DFT results

At the HSEsol level, hexagonal magnesium lanthanum zinc arsenide (Mg2LaZnAs3) in P63/mmc (keeping the Mg2LaZnP3 lattice) shows a computed band gap of 0.78 eV.
At the HSE level, rhombohedral BiAlO3 in R3c (-1.2% uniaxial strain along [11-20]) shows a computed band gap of 4.13 eV.
At the HISS level, monoclinic tin fluoride (SnF4) in C2/c (at 2 GPa) shows a computed band gap of 6.73 eV.
At the r²SCAN level, rhombohedral indium gallium aluminum phosphide (In2Ga4AlP7) in R3m (at 1.5 GPa) shows a computed band gap of 1.58 eV.
According to r2SCAN+rVV10, C4H12F4O2Se2Pb2 in P-1 (at 4.5 GPa) has a computed band gap of 4.13 eV.
At the PBEsol+DMFT level, tetragonal ordered Hf0.5Zr0.5IrCoIn in P-4m2 (biaxially strained by -1.6% in the (001) plane) shows a computed band gap of 0.00 eV.
According to DD-r2SCANH, fcc Ar has a computed band gap of 14.49 eV. When it is measured, the band gap is 14.16 eV (limit of the j=3/2 exciton series).
At the r²SCAN level, trigonal zinc tin telluride (Zn2SnTe3) in P-3m1 shows a computed band gap of 0.00 eV.
At the GGA-PBEsol level, CaNbVO6 in P-1 (P-1 order with 33% unlike pairs) (remark: doubtful: it relaxed to a cell whose proportions differ from the given one's by over 8%) shows a computed band gap of 2.89 eV.
At the MVS level, orthorhombic Hg3Se2Sn2Te3 in Imm2 shows a computed band gap of 0.00 eV.
At the r²SCAN level, Magnéli phase O29W10 ([001], [010] shear strain component = +3.6%) shows a computed band gap of 0.00 eV.
At the HSE level, rhombohedral copper gold sulfide (Cu3AuS2) in R32 (uniaxially strained by +4.5% along [0001]) shows a computed band gap of 1.80 eV.
At the HSE level, tetragonal CoNi2AuIn2 intermetallic in P-4m2 (remark: not the ground state) shows a computed band gap of 0.00 eV.
According to GGA-PBEsol, monoclinic C3GeSi2 in Cm (biaxially strained by +1.6% in the (100) plane) has a computed band gap of 1.57 eV.
At the HSE level, trigonal Sb4SiTe7 in P-3m1 shows a computed band gap of 0.55 eV.
At the HSE level, Ag2TiWO6 in R3 shows a computed band gap of 3.63 eV.